| Crystal | Space group | System | Functional | Remark | Result | expt. |
|---|---|---|---|---|---|---|
| rhombohedral indium gallium zinc oxide | R3m | +1.6% (0001) biaxial strain, out-of-plane dimension fixed | DFT-PBE | doubtful | directionally averaged hole effective mass (harmonic mean) 0.951 m_e | - |
| monoclinic Hf2TiVO8 | Cm | - | DFT-PBE | - | magnetization M 0.08 μB per atom | - |
| ZrFe6Ge6 | P6/mmm | +3% shear strain between [1-100] and [11-20] | SevenNet-0 (machine-learned potential) | - | strain energy per atom 1.303 meV per atom; shear stress component 1.014 GPa | - |
| trigonal Ag2Pd7Sn3 | P3m1 | - | MACE-MPA-0 (machine-learned potential) | - | volume 17.1 A^3/atom | - |
| tetragonal GeSi4C5 | I-4m2 | - | DFT-PBEsol | - | formation energy from the elements -0.13 eV/atom | - |
| orthorhombic Ba2ZrTiO6 | Pmm2 | under 6 GPa pressure | DFT-PBEsol | doubtful | effective mass of electrons 1.18 m_e | - |
| rhombohedral thallium indium sulfide | R-3m | - | RPBE | - | theoretical direct band gap 1.069 eV | TlInS2 (layered, C2/c): smallest direct gap 2.58 eV (10 K, absorption and reflection spectroscopy) |
| Al2BN3 | - | sheet, -2% biaxial strain in its plane | DFT-PBE | without LO-TO splitting | ω_max(Γ) 1237 cm-1 | - |
| NiSe | - | sheet, +2% biaxial strain in its plane | PET-OMAD-S (machine-learned potential) | - | strain energy per atom 1.894 meV per atom; mean in-plane 2D stress (positive = tensile) 0.437 N/m | - |
| trigonal SnSi5C6 | P3m1 | - | DFT-PBEsol | - | directionally averaged hole effective mass (harmonic mean) 0.608 m_e | - |
| rhombohedral GeSi5N8 | R-3m | - | PET-OMat-S (machine-learned potential) | - | volume 8.7 A^3/atom | - |
| tetragonal CoRuCuAl | I-4m2 | - | SevenNet-l3i5 (machine-learned potential) | doubtful: it relaxed to a cell whose proportions differ from the given one's by over 8% | elastic constant C44 51.80 GPa; ν (Hill average) 0.408 | - |
| CsCl-type ScRu | - | uniaxial [001] strain of -3.6% | MACE-MPA-0 (machine-learned potential) | - | minimum optical phonon frequency ω_min at the Γ point (imaginary modes negative) 155.5 cm-1 | - |
| B2 AgZn | - | +2% (001) biaxial strain, out-of-plane dimension fixed | MS2 | - | DOS near EF (about ±0.2 eV) 0.249 states/eV per atom; mean Fermi speed 13.99 10⁵ m/s | - |
| bct elemental tin | I4/mmm | +2.4% equibiaxial strain in (110) | PET-OMat-S (machine-learned potential) | - | volume 27.9 A^3/atom | unstrained Sn (I4/mmm): volume 29.51 Å³/atom (diffraction) |
| monoclinic CrNiB8 | C2/m | - | DFT-r2SCAN | - | magnetization M 0.13 μB per atom | - |